DFT results

trigonal VSnS3Se (P3m1) by PBE+D3(BJ) => enthalpy of formation -0.58 eV per atom
tetragonal Ni2NCl (P-4m2) by DFT (PBE) (remark: doubtful: it includes the strain energy of another functional's geometry) => enthalpy of formation 0.15 eV per atom
trigonal Sn5Si3 (P3m1) by MACE-MPA-0 (machine-learned potential) => enthalpy of formation 0.15 eV per atom
orthorhombic Ge2Si (Imm2) by DFT (r2SCAN) => enthalpy of formation 0.01 eV per atom
monoclinic ZrSiC2 (Pm) by PET-OMat-S (machine-learned potential) => enthalpy of formation -0.26 eV per atom
trigonal AlBAs2 (P3m1) by DFT (r2SCAN) => enthalpy of formation -0.12 eV per atom
rhombohedral YSc2In2N5 (R3m) by DFT (r2SCAN) => enthalpy of formation -1.20 eV per atom
rhombohedral Hf5Al2C3 (R-3m) by SevenNet-0 (machine-learned potential) => enthalpy of formation -0.79 eV per atom
hexagonal AuAgIn (P63/mmc) by revPBE (remark: doubtful: it includes the strain energy of another functional's geometry) => enthalpy of formation 0.02 eV per atom
hexagonal Na6CS (P-6m2) by MACE-MPA-0 (machine-learned potential) => enthalpy of formation 0.12 eV per atom
tetragonal YHfCu2Si4 (P4mm) by DFT (PBEsol) => enthalpy of formation -0.51 eV per atom
SrPbBr4 (P4/nmm) by rev-vdW-DF2 => enthalpy of formation -1.62 eV per atom
hexagonal B3N2P (P-6m2) by r2SCAN+rVV10 => enthalpy of formation -0.16 eV per atom
monoclinic TaNb2VO10 (Pm) by DFT (PBEsol) => enthalpy of formation -2.68 eV per atom
monoclinic Sr2HfRuO6 (C2/m) by r2SCAN+rVV10 (remark: doubtful: it includes the strain energy of another functional's geometry) => enthalpy of formation -2.96 eV per atom
monoclinic Pb4S2SeTe (Pm) by MACE-MPA-0 (machine-learned potential) (remark: doubtful: it includes the strain energy of another functional's geometry) => enthalpy of formation -0.49 eV per atom
tetragonal Cu2TlSe2 (I4/mmm) by PW91 => enthalpy of formation -0.25 eV per atom [observed: formation enthalpy = -118.6 kJ/mol (298 K, EMF of cells with a Cu+ solid electrolyte)]
monoclinic In5PAs4 (Cm) by PBE+D3 (remark: doubtful: it includes the strain energy of another functional's geometry) => enthalpy of formation -0.25 eV per atom
rhombohedral LiNbSe3 (R-3c) by MACE-MPA-0 (machine-learned potential) => enthalpy of formation -0.68 eV per atom
hexagonal ReMoSe4 (P-6m2) by DFT (LDA) (remark: doubtful: it includes the strain energy of another functional's geometry) => enthalpy of formation -0.42 eV per atom
trigonal Ga2NP (P-3m1) by rVV10 => enthalpy of formation 0.11 eV per atom
trigonal Cd3SeTe2 (P3m1) by DFT (r2SCAN) => enthalpy of formation -0.62 eV per atom
orthorhombic InBiGaAlSb4 (Ama2) by PET-OMAD-S (machine-learned potential) => enthalpy of formation 0.05 eV per atom
monoclinic Al10P8SbAs (Pm) by DFT (r2SCAN) (remark: doubtful: it includes the strain energy of another functional's geometry) => enthalpy of formation -0.66 eV per atom
KAgBr3 (R3c) by DFT (PBE) => enthalpy of formation -0.95 eV per atom
monoclinic GdGaAl2O6 (Cm) by r2SCAN+rVV10 (remark: doubtful: it includes the strain energy of another functional's geometry) => enthalpy of formation -3.07 eV per atom
SnSi7C8 (Pm) by PET-OMAD-S+D3(BJ) (machine-learned potential) => enthalpy of formation -0.12 eV per atom
monoclinic RbLiH2O2 (Pm) by DFT (PBEsol) => enthalpy of formation -1.41 eV per atom
TiCo2PtSi4 (Pm) by DFT (PBE) => enthalpy of formation -0.50 eV per atom
trigonal ThZr2O6 (P-31m) by BLYP (remark: doubtful: it includes the strain energy of another functional's geometry) => enthalpy of formation -3.71 eV per atom
SnSi3C2Ge2 (Amm2) by PET-OMat-S (machine-learned potential) => enthalpy of formation 0.41 eV per atom
orthorhombic NaLaSn2O6 (Amm2) by DFT (PBE) => enthalpy of formation -1.89 eV per atom